crystal, space group, system, functional, remark, average volume per atom [Å3/atom], experiment
YUO4, P4/mmm, -, MACE-MPA-0 (machine-learned potential), -, 12.9, -
ordered Mg0.25Cd0.25Hg0.5Se, Pmm2, -, DFT-r2SCAN, -, 28.6, -
ZnLi7, Fm-3m, -, AM05, -, 17.2, -
Ni2CuSe6, C2/m, -, DFT-PBEsol, -, 17.4, -
SbSc3S4Te2, Cm, -, DFT-PBEsol, -, 31.2, -
Mg2BeCd3S6, P3m1, -, PET-OMat-S (machine-learned potential), -, 23.2, -
Ge5MgSe4Te2, Pmm2, -, DFT-PBEsol, -, 23.0, -
Ta2WMo6, C2/m, -, DFT-PBEsol, -, 15.8, -
CaPb3, Pm-3m, biaxially strained by -3% in the (001) plane, DFT (LDA), -, 26.9, unstrained CaPb3 (Pm-3m): volume 29.25 Å³/atom (diffraction)
C16H6N4O4, P21, at 6 GPa, PET-OMAD-S+D3(BJ) (machine-learned potential), -, 8.4, "C16H6N4O4 (P21) at ambient pressure: volume 10.83 Å³/atom (100 K, diffraction)"
Ag3P11, Cm, at 3 GPa, DFT-PBEsol, -, 19.0, Ag3P11 (Cm) at ambient pressure: volume 20.31 Å³/atom (diffraction)
YNi4Cd, F-43m, -, PET-OMat-S (machine-learned potential), -, 14.4, -
Cd3Hg2ZnTe6, P3m1, biaxially strained by +0.8% in the (0001) plane, PET-OMat-S+D3(BJ) (machine-learned potential), -, 34.1, -
TcAuF6, R-3, -, DFT-PBEsol, doubtful: two programs disagree under PBEsol, 14.5, -
Hf2WC2N, Imm2, -, PET-MAD-S 1.6 (machine-learned potential), -, 11.5, -
BrI, Cmcm, -1% biaxial strain in the (001) plane, optPBE-vdW, doubtful: it relaxed to a cell whose proportions differ from the given one's by over 8%, 38.8, -